crystal; symmetry; case; theory; remark; V/N [Å³ per atom]; experiment
Al2Pt; #139; -; PET-OMat-S (machine-learned potential); -; 15; Al2Pt (Fm-3m): volume = 17.20 Å³/atom (diffraction)
CdPbSSe; #160; 4 GPa; revPBE+D3(BJ); -; 23; -
TiSnBa2O6; #123; -; GGA-PBEsol; -; 13; -
Ti2SrBaO6; #38; -; GGA-PBEsol; -; 12; -
ZnCdMg2Se4; #166; -; GGA-PBEsol; -; 20; -
Ni2Co2Zr3Sr3; #8; biaxial ε_∥ = -0.5%, (100) plane; PET-OMat-S (machine-learned potential); -; 24; -
CO2; #15; -; GGA-PBE; -; 8; CO2 (Pa-3): volume = 14.82 Å³/atom (150 K, diffraction)
TaNi2; I4/mmm; at 10 GPa; GGA-PBE; -; 13; TaNi2 (I4/mmm) at ambient pressure: volume = 13.11 Å³/atom (diffraction)
Zn3CdS2Te2; #35; biaxial ε_∥ = +1%, (010) plane; Stillinger-Weber (force field); -; 26; -
NbTaO5; #63; 8 GPa; GGA-PBE; -; 16; -
ordered Si0.5Sn0.5; #119; -; GFN1-xTB (tight binding); -; 19; -
Ru2Ir2Co; R3m; +3% uniaxial strain along [0001]; PET-OMat-S (machine-learned potential); -; 14; -
Pb4SeSTe2; #10; -; GGA-PBEsol; -; 30; -
AuBr; I41/amd; at 2 GPa; AM05; -; 26; AuBr (I41/amd) at ambient pressure: volume = 27.85 Å³/atom (diffraction)
ordered AlP0.5As0.5; #156; -0.8% [0001] uniaxial strain; GFN1-xTB (tight binding); -; 21; -
Cs2AuTlI6; P4/mmm; at 4 GPa; GGA-PBE; -; 38; -
AlB7P8; Imm2; -; PBE+D3(BJ); -; 16; -
WVO5; #31; biaxial ε_∥ = -2.4%, (001) plane; r²SCAN; -; 13; -
Ga2AsBi; #115; -; GGA-PBE; -; 28; -
Al2ScInN4; #156; biaxial ε_∥ = +2%, (10-10) plane; SevenNet-l3i5 (machine-learned potential); -; 13; -
Ga5N2As3; Imm2; at 3 GPa; r²SCAN; -; 17; -
IrLaGe3; #107; 2 GPa; r²SCAN; -; 20; -
SnSiGe2; P-4m2; -; GGA-PBEsol; -; 25; -
gamma-WO3; -; biaxial ε_∥ = +1.5%, (001) plane; PET-OMat-S (machine-learned potential); doubtful; 15; unstrained WO3 (P21/c): volume = 13.24 Å³/atom (diffraction)
TiZrPb2O6; #99; -; MACE-MPA-0 (machine-learned potential); -; 15; -
Al2NiRu; #225; -; MACE-MPA-0 (machine-learned potential); -; 13; -
Pd3AuSn2; P-3m1; +2% uniaxial strain along [1-100]; GGA-PBEsol; -; 17; -
CuCo4Ru; #12; +1.2% [100] uniaxial strain; MACE-MPA-0 (machine-learned potential); -; 12; -
B3 MgO; -; -; WC; -; 12; MgO (Fm-3m): volume = 9.35 Å³/atom (300 K, diffraction)
Ag3AsSe3; R3c; at 4.5 GPa; r²SCAN; -; 21; Ag3AsSe3 (R3c) at ambient pressure: volume = 23.06 Å³/atom (diffraction)
SnGeSi10; #8; biaxial ε_∥ = -1%, (100) plane; AM05; -; 21; -
Ba3Ti2SnO9; Cmmm; -; r2SCAN+D3(BJ)-ATM; -; 13; -